compound  space group  system  theory  result  observed
CdGaGeH  P3m1  -  PET-OMat-S (machine-learned potential)  min. optical phonon freq. at Γ (imag. as negative) -154.1 1/cm  -
HfZr3C3N  R3m  -  PET-OMat-S (machine-learned potential)  min. optical phonon freq. at Γ (imag. as negative) 94.54 1/cm  -
MnFePdNi  Pmmm  -  DFT (PBEsol)  min. optical phonon freq. at Γ (imag. as negative) 136.3 1/cm  -
aluminum phosphate (AlPO4)  I-4  -1.5% biaxial strain in the (001) plane  MACE-MPA-0 (machine-learned potential)  min. optical phonon freq. at Γ (imag. as negative) 117.1 1/cm  -
SbAlPAs  R3m  -  DFT (PBE)  min. optical phonon freq. at Γ (imag. as negative) 48.30 1/cm  -
SnGeN2  R3m  -  DFT (PBE)  min. optical phonon freq. at Γ (imag. as negative) 90.16 1/cm; average electronic part of the relative permittivity 7.813; isotropically averaged refractive index n(λ → ∞) 2.795  -
titanium diselenide (TiSe2)  -  nanosheet, on the lattice of SnSe2  MACE-MPA-0 (machine-learned potential)  min. optical phonon freq. at Γ (imag. as negative) -55.05 1/cm  -
Au2CuAl  I-4m2  -  PET-MAD-S 1.6 (machine-learned potential)  min. optical phonon freq. at Γ (imag. as negative) 78.85 1/cm  -
InAl4N5  R-3m  -2.25% biaxial strain in the (0001) plane  DFT (PBEsol)  min. optical phonon freq. at Γ (imag. as negative) 120.7 1/cm; average electronic part of the relative permittivity 5.856; isotropically averaged refractive index n(λ → ∞) 2.420; extraordinary minus ordinary refractive index 0.103  Al0.8In0.2N (alloy, P63mc): electronic permittivity 4.8 (film, along c, 300 K, spectroscopic ellipsometry), size of the birefringence 0.068 (film, at 413 nm, optically positive, spectroscopic ellipsometry)
SiGe  P63/mmc  -2.4% uniaxial strain along [11-20]  DFT (PBEsol)  min. optical phonon freq. at Γ (imag. as negative) 57.86 1/cm  -
AlInN2  R-3m  +0.75% uniaxial strain along [0001]  DFT-LDA  min. optical phonon freq. at Γ (imag. as negative) 184.3 1/cm; average electronic part of the relative permittivity 7.142  -
titanium disulfide (TiS2)  P-3m1  +1.5% biaxial strain in the (0001) plane, other dimensions held  DFT-LDA  min. optical phonon freq. at Γ (imag. as negative) 158.6 1/cm  -
Cd4S3Se  P3m1  -  DFT (PBEsol)  min. optical phonon freq. at Γ (imag. as negative) 29.33 1/cm  -
NbCr3O8  Pm  -  PET-OMat-S (machine-learned potential)  min. optical phonon freq. at Γ (imag. as negative) -30.88 1/cm  -
zirconia (ZrO2)  P42/nmc  -1.2% biaxial strain in the (001) plane  CHGNet 0.3.0 (machine-learned potential)  min. optical phonon freq. at Γ (imag. as negative) 61.64 1/cm  -
AgBiV4O12  P-1  -  PET-OMAD-S (machine-learned potential)  min. optical phonon freq. at Γ (imag. as negative) 60.02 1/cm  -
Si2GeSn  P-4m2  -3% uniaxial strain along [001]  GFN1-xTB (tight binding)  min. optical phonon freq. at Γ (imag. as negative) 34.76 1/cm  -
Nb2CN  P-3m1  +1% biaxial strain in the (0001) plane  PET-OMat-S (machine-learned potential)  min. optical phonon freq. at Γ (imag. as negative) 162.6 1/cm  -
CuPt-ordered InGaSb2  -  -0.8% biaxial strain in the (0001) plane  DFT (PBE)  min. optical phonon freq. at Γ (imag. as negative) 35.71 1/cm  -
Pb3ZrTi2O9  Pm  -  MACE-MPA-0+D3(BJ) (machine-learned potential)  min. optical phonon freq. at Γ (imag. as negative) 28.62 1/cm  -
WMoS4  -  sheet, -1% biaxial strain in its plane  MACE-MPA-0+D3(BJ) (machine-learned potential)  min. optical phonon freq. at Γ (imag. as negative) 136.3 1/cm  -
GeSi5N8  I-4  -  DFT (PBEsol)  min. optical phonon freq. at Γ (imag. as negative) 217.8 1/cm; average electronic part of the relative permittivity 4.901; isotropically averaged refractive index n(λ → ∞) 2.214; extraordinary minus ordinary refractive index 0.001  -
InAlO3  Cm  -  MACE-MPA-0 (machine-learned potential)  min. optical phonon freq. at Γ (imag. as negative) 75.20 1/cm  -
Au2ScGaS4  P-3m1  -  SevenNet-0 (machine-learned potential)  min. optical phonon freq. at Γ (imag. as negative) 26.99 1/cm  -